First-principles data

formula; symmetry; case; experimental value; functional; average volume per atom [Å³ per atom]
tetragonal In₂AgCuCl₈; P-4; -; -; DFT (PBE); 32
tetragonal LiZnBiS₄; I-4; at 0.5 GPa; -; PET-MAD-S 1.6 (machine-learned potential); 24
wurtzite GaAs; P63mc; -; GaAs (F-43m): volume 22.59 Å³/atom (diffraction); DFT (PBE); 24
monoclinic BiBr (bismuth monobromide); C2/m; -; -; rVV10; 36
cubic Al₅ZnO₈; F-43m; -; -; DFT (PBEsol); 10
wurtzite magnesium oxide; -; -1.6% uniaxial strain along [1-100]; unstrained MgO (Fm-3m): volume 9.35 Å³/atom (300 K, diffraction); DFT (PBEsol); 12
1T-vanadium diselenide; -; -; -; rVV10; 21
19H-SiC; P3m1; -; volume 10.34 Å³/atom (diffraction); Vashishta (force field); 10
trigonal Pb₃C₂Ge; P3m1; -; -; PBE+D3(BJ); 23
monoclinic FeMoPPb; Pm; -; -; vdW-DF-C09; 16
SnZr3Ge4; P-43m; -; -; DFT (PBEsol); 28
hexagonal RuPt; P-6m2; -1.5% biaxial strain in the (11-20) plane; -; DFT (PBEsol); 14
tetragonal ordered Ba₀.₅Sr₀.₅HfO₃; P4/mmm; -2.4% uniaxial strain along [001]; -; DFT (PBEsol); 14
La2YTaO7; Cmmm; at 7.5 GPa; -; PET-OMat-S (machine-learned potential); 14
orthorhombic KMnOF₃; Pbam; -; -; PBE+U; 15
cubic Ni₃Pd; Fm-3m; at 7.5 GPa; -; DFT (PBE); 12
SrBi2Ta2O9; I4/mmm; at 4 GPa; SrBi2Ta2O9 (I4/mmm) at ambient pressure: volume 13.85 Å³/atom (diffraction); PET-OMat-S (machine-learned potential); 13
rhombohedral ordered ScGa₀.₅Al₀.₅O₃; R3; -; -; DFT (PBEsol); 10
MnFePtNi; Pmm2; +3% biaxial strain in the (010) plane; -; PET-OMat-S (machine-learned potential); 13
orthorhombic Gd₂Ir₅B₄; Pbam; -; -; PBE+U; 14
hexagonal Sc₂Ta₂Al₃; P6/mmm; -; -; PET-OMat-S (machine-learned potential); 18
tetragonal Ba₂ZrSnO₆; P4/mmm; +1% uniaxial strain along [100]; -; WC; 15
GeSi3C3Sn; P3m1; +1.6% uniaxial strain along [11-20]; -; DFT (PBE); 14
orthorhombic Ba₂FeNbO₆ (barium iron niobate); Amm2; -; -; PET-OMat-S (machine-learned potential); 14